[PBEsol] β-Fe2PO5 [I41/amd]: average volume per atom = 11.1 A^3/atom [experiment: volume 11.13 Å³/atom (17 K, diffraction)]
[PET-MAD-S 1.6 (machine-learned potential)] rock-salt LiCl [Fm-3m]: average volume per atom = 16.8 A^3/atom [experiment: volume 17.00 Å³/atom (diffraction)]
[PBEsol] NiCuAl2 [P2/m]: average volume per atom = 12.7 A^3/atom
[PBEsol] PbZrSi2O8 [Pmmm], 10 GPa: average volume per atom = 10.4 A^3/atom
[rSCAN] rock-salt BaO [Fm-3m]: average volume per atom = 21.2 A^3/atom
[PBE+D3(BJ)] ScB5N6 [P-6m2]: average volume per atom = 10.2 A^3/atom
[PET-OMAD-S (machine-learned potential)] HfNi4Sn [F-43m], +2% biaxial strain in the (001) plane: average volume per atom = 13.4 A^3/atom
[PET-OMat-S (machine-learned potential)] RuNiCo3 [I4mm]: average volume per atom = 11.6 A^3/atom
[PW91] GaAgS2 [R3m]: average volume per atom = 19.6 A^3/atom [experiment: GaAgS2 (I-42d): volume 21.30 Å³/atom (diffraction)]
[PBEsol] PtCdF6 [R-3]: average volume per atom = 13.8 A^3/atom [experiment: volume 13.82 Å³/atom (diffraction)]
[r²SCAN] In3NP2 [P3m1]: average volume per atom = 22.2 A^3/atom
[PET-OMAD-S (machine-learned potential)] TiHfN2 [P-6m2]: average volume per atom = 10.3 A^3/atom
[GFN1-xTB (tight binding)] In6As3SbP2 [P31m], -2% [0001] uniaxial strain: average volume per atom = 28.1 A^3/atom
[PBE] Ti2HfC3 [I4/mmm]: average volume per atom = 11.1 A^3/atom
[MACE-MPA-0 (machine-learned potential)] AlScGaInO6 [Cm], -1.2% (001) biaxial strain: average volume per atom = 12.0 A^3/atom
[r²SCAN] SnCd2Pb2Te5 [R3m], +1.5% (0001) biaxial strain: average volume per atom = 32.0 A^3/atom